DFT results

[HSE06] VBaAs2O8 (C2/m), at 5 GPa: largest local magnetic moment (spin contribution) = 0.980 μ_B
[LAK] K2PbMnV2O8 (P-3m1): largest local magnetic moment (spin contribution) = 4.509 μ_B
[AM05] VTe (Cmcm): largest local magnetic moment (spin contribution) = 1.881 μ_B
[N12] In2MnZnF6 (Fm-3m), -1% uniaxial strain along [110]: largest local magnetic moment (spin contribution) = 4.514 μ_B
[PBE+U] Co2Na2O3F2 (C2): largest local magnetic moment (spin contribution) = 2.930 μ_B
[PBEsol] cubic Laves phase Al2Tm: largest local magnetic moment (spin contribution) = 1.290 μ_B
[HSE06] MoCs2I6 (P-3m1), on the lattice of Cs2UI6: largest local magnetic moment (spin contribution) = 1.652 μ_B
[M06-SX] VCsCl3 (P63/mmc) (remark: doubtful: the run may have ended in a false, metastable or unconverged electronic or spin state): largest local magnetic moment (spin contribution) = 2.282 μ_B [experimental value: ordered moment 1.97 μB (for V, extrapolated to 0 K, by neutron scattering)]
[revTPSS] VLiPO5 (Aem2): largest local magnetic moment (spin contribution) = 0.982 μ_B
[optB88-vdW+U] CrBiCl6 (C2), on the lattice of BiCrBr6: largest local magnetic moment (spin contribution) = 3.009 μ_B
[PBEsol] MgVO3 (Cmcm), -3% biaxial strain in the (010) plane: largest local magnetic moment (spin contribution) = 0.988 μ_B, median ħω of optical transitions = 6.516 eV, average in-plane stress (σ_xx + σ_yy)/2 (tensile > 0) = -6.250 GPa
[TM] AlCuF5 (Immm): largest local magnetic moment (spin contribution) = 0.801 μ_B
[r²SCAN] L12 Pd3V, +1% biaxial strain in the (001) plane: largest local magnetic moment (spin contribution) = 1.649 μ_B
[PBEsol] Fe3C (R-3c), spins 120° order: largest local magnetic moment (spin contribution) = 1.591 μ_B, total energy with respect to the ferromagnetically initialised state = 96.25 meV per Fe atom
[r²SCAN] MgMnSe2 (P-4m2), at 6 GPa: largest local magnetic moment (spin contribution) = 4.259 μ_B
[PBEsol] U3Si2C2 (I4/mmm) (remark: doubtful): largest local magnetic moment (spin contribution) = 1.226 μ_B
[DD-RSH-CAM] OsCsF6 (R-3m): largest local magnetic moment (spin contribution) = 2.559 μ_B
[TASK] Tb3TlRb2S6 (C2/m), at 0.5 GPa: largest local magnetic moment (spin contribution) = 5.815 μ_B
[HSE06] NiLi2Br5 (Cm): largest local magnetic moment (spin contribution) = 0.991 μ_B
[HSE06] MoV2TaO6 (R3), +1.6% biaxial strain in the (0001) plane (remark: doubtful): largest local magnetic moment (spin contribution) = 2.259 μ_B
[HSE06] V2Mn2Se3S3 (Pm): largest local magnetic moment (spin contribution) = 4.307 μ_B
[MS0] MnGeO4 (C2/m): largest local magnetic moment (spin contribution) = 2.784 μ_B
[AM05] WMnPbO6 (P312), spins up-down-up-down: largest local magnetic moment (spin contribution) = 2.599 μ_B, energy relative to the ferromagnetically initialized state = -5.651 meV per Mn atom
[vdW-DF-cx] RhNiKCl6 (P-31m): largest local magnetic moment (spin contribution) = 1.263 μ_B